{"formula": "CaPb3Se4", "sg": "Pm-3m", "xc": "vdW-DF-C09", "formation enthalpy [eV/atom]": -1.01}
{"formula": "strontium zinc germanide (SrZn2Ge2)", "sg": "I4/mmm, No. 139", "case": "lattice parameters set to SrNi2Ge2 values", "xc": "r2SCAN", "near-Fermi-level density of states (DOS, window half-width ≈ 0.2 eV) [states/eV per atom]": 0.213}
{"formula": "Cs2AgSbCl6 double perovskite", "sg": "Fm-3m", "case": "+3.6% biaxial strain in the (111) plane, other dimensions held", "xc": "PBEsol", "reciprocal of the direction-averaged inverse hole effective mass [m0]": 0.423, "energy relative to the unstrained structure [meV per atom]": 13.55, "average in-plane stress (tensile positive) [GPa]": 1.957}
{"formula": "magnesium zinc fluoride (MgZnF4)", "sg": "I4_1md, No. 109", "xc": "PBE+D3(BJ)", "me* [m0]": 0.49}
{"formula": "MgAl2O4 spinel", "sg": "Fd-3m", "case": "at 1.5 GPa", "xc": "HSE06@PBE", "theoretical electronic band gap [eV]": 7.14}
{"formula": "molybdenum phosphide", "sg": "P-6m2, No. 187", "xc": "r2SCAN", "V/N [A^3/atom]": 14.4, "observed": "volume 14.35 Å³/atom (diffraction)"}
{"formula": "copper", "xc": "EAM (force field)", "V/N [A^3/atom]": 12.0, "observed": "volume 11.49 Å³/atom (180 K, diffraction)"}
{"formula": "boron nitride", "sg": "P-6m2, No. 187", "case": "starting from the WC-type structure", "xc": "rev-vdW-DF2", "calculated density [g/cm^3]": 3.479, "mean nearest-neighbour distance [Å]": 1.813, "a [Å]": 2.474, "c [Å]": 2.234, "smallest separation between any boron atom and another atom [Å]": 1.813, "observed": "BN (phase not stated): density 2.27 g/cm³ (theoretical full density, non-cubic form)"}